{"compound": "Cu2CdTiS4", "space_group": "I-42m", "system": "-1% uniaxial strain along [100]", "method": "r²SCAN50", "computed band gap [eV]": 4.58}
{"compound": "Ba2Mg2Bi2O", "space_group": "P6_3/mmc", "method": "HSE06 hybrid DFT", "computed band gap [eV]": 1.26}
{"compound": "ordered CaS0.2Te0.8", "space_group": "I-4m2", "method": "HSE06 hybrid DFT", "computed band gap [eV]": 3.52}
{"compound": "Ni2AuAg3", "space_group": "P4/mmm", "method": "OFR2", "computed band gap [eV]": 0.00}
{"compound": "BaPd2Pt2Ag", "space_group": "Imm2", "method": "HSE06 hybrid DFT", "computed band gap [eV]": 0.00}
{"compound": "BeO2", "space_group": "Pa-3", "method": "DFT (PBEsol)", "computed band gap [eV]": 4.09}
{"compound": "Mg2Al3GaO8", "space_group": "Cm", "method": "HSE06 hybrid DFT", "computed band gap [eV]": 6.32}
{"compound": "BaSrF2Br2", "space_group": "P4mm", "method": "DD-r²SCANH", "computed band gap [eV]": 7.54}
{"compound": "RbCsGaF5", "space_group": "Pmmm", "method": "HSE06 hybrid DFT", "computed band gap [eV]": 7.85}
{"compound": "Sr4SbTe2Cl", "space_group": "I4/mmm", "method": "r²SCAN50", "computed band gap [eV]": 3.79}
{"compound": "BeIn2SnAs2P2", "space_group": "C2", "system": "under an applied pressure of 1 GPa", "method": "DFT-LDA", "computed band gap [eV]": 0.58}
{"compound": "MnZrO3", "space_group": "R-3", "method": "DD-RSH-CAM", "computed band gap [eV]": 6.00}
{"compound": "RbLi2YCl6", "space_group": "R-3", "system": "at 4 GPa", "method": "revM06", "computed band gap [eV]": 8.53}
{"compound": "Pb2SSe", "space_group": "R-3m", "method": "DFT-LDA", "remark": "doubtful: the gap is so narrow that the bands may be crossed or inverted", "computed band gap [eV]": 0.04, "experiment": "PbS0.5Se0.5 (alloy, Fm-3m): band gap 0.33 eV (300 K)"}
{"compound": "YRuAl", "space_group": "P-62m", "method": "HSE06 hybrid DFT", "computed band gap [eV]": 0.00}
{"compound": "cubic TiO2", "space_group": "Fm-3m", "method": "HSE06 hybrid DFT", "computed band gap [eV]": 2.65, "experiment": "TiO2 (anatase, I41/amd): band gap 3.2 eV"}
{"compound": "ordered Sn0.125Ge0.625Si0.25", "space_group": "Cmm2", "system": "(001)-plane biaxial strain: +1.5%", "method": "HISS+SOC", "computed band gap [eV]": 0.59}
{"compound": "NaMoAl2F6", "space_group": "Fm-3m", "method": "GW (G0W0 from HSE06)", "computed band gap [eV]": 3.36}
{"compound": "B2Al4AsSb5", "space_group": "P3m1", "system": "+6.75% [0001]/[1-100] shear strain", "method": "vdW-DF3-opt1", "computed band gap [eV]": 0.00}
{"compound": "ScZrRuCo", "space_group": "P4mm", "system": "(100)-plane biaxial strain: +1.2%", "method": "WC", "computed band gap [eV]": 0.00}
{"compound": "GeIBr2", "space_group": "C2/m", "method": "MS1", "computed band gap [eV]": 2.63}
{"compound": "SiP", "space_group": "R-3m", "system": "under an applied pressure of 1.5 GPa", "method": "evGW@r²SCAN", "computed band gap [eV]": 0.85, "experiment": "SiP (Cmc21) at ambient pressure: band gap 1.71 eV"}
{"compound": "Na3MnH6", "space_group": "R-3", "system": "(11-20)-plane biaxial strain: -2.4%", "method": "HSE06 hybrid DFT", "computed band gap [eV]": 2.43}
{"compound": "Zn2CdO3", "space_group": "Immm", "method": "MN12-SX", "computed band gap [eV]": 1.81}
{"compound": "chalcopyrite ZnSiP2", "space_group": "I-42d", "method": "HLE17", "computed band gap [eV]": 2.30, "experiment": "band gap 2.08 eV (300 K, pseudodirect, reflectance spectra)"}
{"compound": "Zn4SSeTe2", "space_group": "Cm", "system": "+3% [010] uniaxial strain, lateral dimensions fixed", "method": "N12", "computed band gap [eV]": 0.52}
{"compound": "C2F4S2", "space_group": "P2_1/c", "method": "ωB97X", "computed band gap [eV]": 9.81}
{"compound": "NbRh", "space_group": "Pm-3m", "system": "in the MnRh lattice", "method": "HSE06 hybrid DFT", "computed band gap [eV]": 0.00, "experiment": "unstrained NbRh (phase not stated): band gap 0 eV (a metal, no gap)"}
{"compound": "Sr4Ir4AlCdSi2", "space_group": "I4mm", "method": "HSE06 hybrid DFT", "computed band gap [eV]": 0.00}
{"compound": "Sr5CaAg4In2", "space_group": "C2/m", "method": "DFT (PBEsol)", "computed band gap [eV]": 0.00}
{"compound": "Ag2CdI4", "space_group": "I-42m", "method": "WC", "computed band gap [eV]": 1.69}
{"compound": "In3Al3P5As", "space_group": "Cm", "method": "HSE06 hybrid DFT", "computed band gap [eV]": 2.24}